First-principles data

V₇Mn₅C₄ (P4/mmm)
functional: GGA-PBEsol
shear modulus μ: 153 GPa
modulus of elasticity: 386 GPa

K₇Ti₇SbTe₁₃ (P1)
functional: r²SCAN
theoretical energy gap including spin-orbit interaction: 0.16 eV

HfNbO₄ (I4₁md), double counting: following, bands: r2scan, kelvin: 600
functional: r2SCAN+DMFT at 600 K
relative DMFT spectral weight of the magnetic ions at the poorer gap edge (taken as 0 for no gap or a gap set by a wide band): 0.00 %

MgF₂ (Cmce)
functional: HSE
theoretical energy gap: 9.19 eV
lab value: MgF2 (P42/mnm): band gap 12.4 eV (reflectance)

PtIrBr₇ (R3̄)
functional: r2SCAN+rVV10
formation enthalpy: -0.34 eV per atom

ScIrZnGa (F-43m)
functional: r²SCAN
B_0: 158 GPa

CrWN₂ (Amm2)
functional: r²SCAN
B_0: 276 GPa

MnFeScRhO6 (P3m1)
functional: r2SCAN+U
V/N: 10.9 A^3/atom

Sr₄ZnO₅ (Pca2₁), non-spin-polarized
functional: r²SCAN
V/N: 16.2 A^3/atom

Co3NiAlSi3 (P1), (123) surface, no spin
functional: r²SCAN
surface energy: 2.15 J/m^2

YCoC (P42/mmc)
functional: GGA-PBEsol
mass density: 6.05 g/cm3
energy above the convex hull of competing phases: -9 meV/atom
Fermi-level density of states: 0.76 per eV per atom

LiMnPtSn (F-43m)
functional: r²SCAN
shear modulus μ: 44 GPa
modulus of elasticity: 117 GPa